Calculated properties

tetragonal Pb₃Ti₂O₇ (I4/mmm, #139) was studied in hybrid DFT (HSE06), where its theoretical E_g^dir equals 3.10 eV. Within hybrid DFT (HSE06), MgHfN2 (I41/amd) is found to have a theoretical E_g^dir of 1.76 eV. orthorhombic Ca₂NbO₄ (Pbam, #55) was studied in hybrid DFT (HSE06), where its theoretical E_g^dir equals 2.16 eV, its volumetric mass density equals 4.38 g cm⁻³ and its decomposition energy (negative if stable) equals 63 meV atom⁻¹. Within hybrid DFT (HSE06), MnNb2O6 (Pbcn) is found to have a theoretical E_g^dir of 3.46 eV. Within hybrid DFT (HSE06), layered Li₂MnO₃ is found to have a theoretical E_g^dir of 4.21 eV. Experimentally, Li2MnO3 (C2/m) has a band gap of 2.17 eV (powder, diffuse reflectance). YPtSb (F-43m) was studied in r2SCANh, where its theoretical E_g^dir equals 0.92 eV, its volumetric mass density equals 9.50 g cm⁻³ and its decomposition energy (negative if stable) equals -198 meV atom⁻¹. Experimentally, it has a band gap of 0.16 eV (high-temperature resistivity). monoclinic SrMg₃SnN₄ (Cm, #8) was studied in r2SCANh, where its theoretical E_g^dir equals 2.10 eV, its theoretical E_gap with SO coupling equals 2.08 eV, its volumetric mass density equals 4.41 g cm⁻³ and its decomposition energy (negative if stable) equals 36 meV atom⁻¹. monoclinic Bi₃ScS₆ (P2₁/m, #11) was studied in hybrid DFT (HSE06), where its theoretical E_g^dir equals 2.06 eV, its volumetric mass density equals 5.68 g cm⁻³ and its decomposition energy (negative if stable) equals 50 meV atom⁻¹. trigonal Sr₃Al₃NbSi₂O₁₄ (P321, #150) was studied in hybrid DFT (HSE06), where its theoretical E_g^dir equals 5.76 eV, its theoretical E_gap with SO coupling equals 5.72 eV, its volumetric mass density equals 4.05 g cm⁻³ and its decomposition energy (negative if stable) equals -4 meV atom⁻¹. columbite-type cadmium metaniobate was studied in hybrid DFT (HSE06), where its theoretical E_g^dir equals 3.37 eV, its theoretical E_gap with SO coupling equals 3.37 eV, its volumetric mass density equals 5.98 g cm⁻³ and its decomposition energy (negative if stable) equals 50 meV atom⁻¹. Measurements on it find a density of 5.93 g/cm³ (single crystal, 290 K). Within hybrid DFT (HSE06), delafossite cuprous ferrite (R3̄m, #166) is found to have a theoretical E_g^dir of 1.62 eV, a volumetric mass density of 5.49 g cm⁻³ and a decomposition energy (negative if stable) of 6 meV atom⁻¹. Experimentally, CuFeO2 (R-3m) has a density of 5.52 g/cm³ (delafossite, calculated from cell of artificial material, X-ray density). Within hybrid DFT (HSE06), matlockite-type barium fluorobromide is found to have a theoretical E_g^dir of 6.07 eV, a volumetric mass density of 5.09 g cm⁻³ and a decomposition energy (negative if stable) of -47 meV atom⁻¹. In the lab, it shows a band gap of 8.3 eV (excitation spectrum threshold) and a density of 4.96 g/cm³ (291 K). Within HSE06+D3, monoclinic PdSeO₄ (palladium selenate) (C2/c, #15) is found to have a theoretical E_g^dir of 3.55 eV, a volumetric mass density of 4.88 g cm⁻³ and a decomposition energy (negative if stable) of 18 meV atom⁻¹. Within hybrid DFT (HSE06), tetragonal GeTe₂ (germanium ditelluride) (I4̄2d, #122) is found to have a theoretical E_g^dir of 1.59 eV. Within hybrid DFT (HSE06), AgCuZnSiTe4 (I-4) is found to have a theoretical E_g^dir of 0.99 eV. Within hybrid DFT (HSE06), orthorhombic MnVO₄ (Imma, #74) is found to have a theoretical E_g^dir of 2.67 eV. Within hybrid DFT (HSE06), cubic Ag₂MoO₄ (silver molybdate) (Fd3̄m, #227) is found to have a theoretical E_g^dir of 3.59 eV and a theoretical E_gap with SO coupling of 3.51 eV. As measured, Ag2MoO4 (Fd-3m) has an optical gap of 3.38 eV (the highest of five samples, the lowest being 3.30 eV, at an unstated temperature, by diffuse reflectance, on a powder). SnGeO4 (Cmmm) was studied in hybrid DFT (HSE06), where its theoretical E_g^dir equals 2.97 eV. Within hybrid DFT (HSE06), triclinic BaGa₂GeS₆ (BGGS) (P1, #1) is found to have a theoretical E_g^dir of 3.92 eV. Experimentally, BaGa2GeS6 (trigonal, R3) has a band gap of 3.26 eV. orthorhombic Ba₃Sc(CO₃)F₇ (Pnma, #62) (without spin polarization) was studied in HSE06+D3, where its theoretical E_g^dir equals 7.21 eV and its volumetric mass density equals 4.77 g cm⁻³. Within hybrid DFT (HSE06), Sr6BiAl(BO3)6 (R-3) is found to have a theoretical E_g^dir of 5.60 eV, a volumetric mass density of 4.65 g cm⁻³ and a decomposition energy (negative if stable) of 2 meV atom⁻¹. orthorhombic Pr₃GaO₆ (Cmc2₁, #36) was studied in hybrid DFT (HSE06) (remark: 4f levels left out), where its theoretical E_g^dir equals 5.44 eV. rhombohedral TlBS₂ (R3̄m, #166) was studied in hybrid DFT (HSE06), where its theoretical E_g^dir equals 2.64 eV and its theoretical E_gap with SO coupling equals 2.40 eV. cubic MgSc₂O₄ (Fd3̄m, #227) was studied in hybrid DFT (HSE06), where its theoretical E_g^dir equals 5.72 eV.